Calculated properties

With an estimate of Ce³⁺'s light (r²SCAN+U ΔSCF and a learned potential's force constants), we obtain for Cs₂RbYF₆ [Fm3̄m, no. 225] an estimated Ce³⁺ Stokes shift of 0.39 eV and an estimated FWHM of each of the two Ce³⁺ emission bands at 300 K of 247 meV.